## monoclinic ordered BiSbSe₀.₅Te₂.₅ (space group #12), two-dimensional (2D) nanosheet, 2 layers
PBE+D3(BJ) results
calculated band-gap energy: 0.37 eV

## iron pyrite (ferrous disulfide), (001)-oriented surface, 5.3 Å film
PW91 results
remark: doubtful
calculated band-gap energy: 0.49 eV

## tetragonal ordered CdSe₀.₅S₀.₅ (space group #115)
PBE0 results
calculated band-gap energy: 2.40 eV

## monoclinic BiSbTe₃ (space group #10), two-dimensional (2D) nanosheet, 3 layers
HSE06 hybrid DFT results
calculated band-gap energy: 0.58 eV

## L21 AuAgZn₂, (110)-oriented surface, 4.4 Å film
r2SCAN+rVV10 results
calculated band-gap energy: 0.00 eV

## SiSn (space group Pmma)
HSE06 hybrid DFT results
calculated band-gap energy: 0.22 eV

## monoclinic bismuth antimonide (Bi₃Sb) (space group #8), (010)-oriented surface, 6.8 Å film
GGA-PBEsol results
calculated band-gap energy: 0.00 eV

## orthorhombic titanium(IV) oxide (space group #62), (001)-oriented surface, 13.5 Å film
SCAN results
calculated band-gap energy: 3.03 eV
measured: bulk TiO2 (phase not stated): band gap 3.3 eV

## rock-salt aluminium nitride, (001)-oriented surface, 10.1 Å film
HSE06@PBE results
calculated band-gap energy: 4.45 eV
measured: bulk AlN (phase not stated): band gap 6.2 eV (extrapolated to 0 K, Varshni fit)

## zinc-blende Si₀.₅Ge₀.₅, (110)-oriented surface, 7.9 Å film, hydrogen-capped
PW91+SOC results
calculated band-gap energy: 1.24 eV
measured: Si0.5Ge0.5 (alloy, amorphous): optical gap 1.45 eV (film, hydrogenated a-Si,Ge:H, about 50 at.% Ge, glow discharge, Tauc plot)

## trigonal caesium bismuth bromide (space group #164)
HSE06@PBE results
calculated band-gap energy: 3.11 eV
measured: optical gap 2.62 eV (powder, absorption edge)

## trigonal AgSb₂AlSe₅ (space group #156)
optB88-vdW results
calculated band-gap energy: 0.00 eV

## TiMoC (space group P3m1), (11-20) surface, 4.5 Å film
DFT-LDA results
calculated band-gap energy: 0.00 eV

## cubic ordered PbSe₀.₇₅S₀.₂₅ (space group #221)
GGA-PBE results
calculated band-gap energy: 0.32 eV

## monoclinic Bi₃SbS₂Te₃Se (space group #8)
r2SCAN+D3(BJ) results
calculated band-gap energy: 0.45 eV

## NaCl-type holmium monobismuthide, (001)-oriented surface, 6.3 Å film
WC results
calculated band-gap energy: 0.00 eV
measured: bulk HoBi (Fm-3m): band gap 0 eV (metallic, no gap)

## ScTaPbGe3 (space group C2)
r2SCAN meta-GGA results
calculated band-gap energy: 0.00 eV

## Sn (space group Fm-3m), (111) surface, 10.9 Å film
GGA-PBEsol results
calculated band-gap energy: 0.00 eV
measured: bulk Sn (α, Fd-3m): band gap 0.0 eV (0 K)

## α-gallium sesquioxide, (0001)-oriented surface, 6.8 Å film
HSE06@PBE results
calculated band-gap energy: 4.52 eV
measured: bulk Ga2O3 (α, corundum, R-3c): band gap 5.1 eV

## tetragonal Pb₄SnS₄Se (space group #107), (100)-oriented surface, 4.3 Å film
HSEsol results
calculated band-gap energy: 2.22 eV

## monoclinic CdBiO₂Cl (space group #11), two-dimensional (2D) nanosheet, 2 layers
HSE06@PBE results
calculated band-gap energy: 4.07 eV

## tetragonal sodium copper selenide (NaCuSe) (space group #129), (100)-oriented surface, 8.1 Å film
GGA-PBEsol results
calculated band-gap energy: 0.23 eV

## rhombohedral hafnium niobium vanadium carbide (HfNb₂VC₄) (space group #160), (112̄0)-oriented surface, 6.3 Å film
GGA-PBE results
calculated band-gap energy: 0.00 eV

## diamond (carbon)
DFT-LDA results
calculated band-gap energy: 4.17 eV
measured: band gap 5.47 eV (diamond)